PtAs2 (Pa-3) was studied in PBEsol, where its enthalpy of formation equals -0.55 eV/atom. Experimentally, PtAs2 (Pa-3) has a formation enthalpy of -175.7 kJ/mol (powder, 298 K, torsion effusion decomposition pressures).

Within SOGGA, AlGa2Sb3 (Cm) is found to have an enthalpy of formation of -0.06 eV/atom.

Within HSE06, BaAs2InS4 (I222) is found to have an enthalpy of formation of -0.65 eV/atom.

Within PBEsol, Zr3Hf2AlC2 (P3m1) is found to have an enthalpy of formation of -0.61 eV/atom.

YSrB2O6 (R-3) was studied in HSE06, where its enthalpy of formation equals -2.75 eV/atom.

Ti2Hf2O (P-3m1) was studied in LAK, where its enthalpy of formation equals -1.05 eV/atom.

Within SCAN+rVV10, TaLiSe2 (P-6m2) is found to have an enthalpy of formation of -1.00 eV/atom.

TaZrHfN3 (C2/c) was studied in LDA, where its enthalpy of formation equals -1.91 eV/atom.

MgK2ZnH5F (I4mm) was studied in LDA, where its enthalpy of formation equals -0.85 eV/atom.

Within BLYP, NiPdSi2 (Pmm2) is found to have an enthalpy of formation of -0.19 eV/atom.

ZnHgCdSe3 (Cc) was studied in vdW-DF-C09 (remark: doubtful: it includes the strain energy of another functional's geometry), where its enthalpy of formation equals -0.43 eV/atom.

ReSTe (P-6m2) was studied in r2SCAN+rVV10, where its enthalpy of formation equals -0.06 eV/atom.

IrCoSi4 (R-3m) was studied in PBEsol, where its enthalpy of formation equals -0.55 eV/atom.

GaCuO2 (I-42d) was studied in PBEsol, where its enthalpy of formation equals -1.24 eV/atom.

MoTi4 (I4/m) was studied in r2SCAN, where its enthalpy of formation equals -0.04 eV/atom.

Within PBEsol, Ti2Ru3Bi2 (R3m) is found to have an enthalpy of formation of -0.22 eV/atom.

Zn3Hg2Mg2Te7 (R3m) was studied in AM05 (remark: doubtful: it includes the strain energy of another functional's geometry), where its enthalpy of formation equals -0.44 eV/atom.

Within MACE-MPA-0 (machine-learned potential), Sr3BPO3 (P63/mmc) is found to have an enthalpy of formation of -2.43 eV/atom.

Within HSE06, AlCd2 (Cmmm) is found to have an enthalpy of formation of 0.12 eV/atom.

Within optB88-vdW, GaIn4As3Bi2 (R3m) (remark: doubtful: it includes the strain energy of another functional's geometry) is found to have an enthalpy of formation of -0.09 eV/atom.

Within LDA, MgSnSbBi (R3m) is found to have an enthalpy of formation of 0.01 eV/atom.

Within MS-B86bl, AlCu4Zr (F-43m) is found to have an enthalpy of formation of -0.23 eV/atom.

Within r2SCAN, CdMg2P2 (P3m1) is found to have an enthalpy of formation of -0.55 eV/atom.

Cu4ZnZr (F-43m) was studied in AM05, where its enthalpy of formation equals -0.17 eV/atom.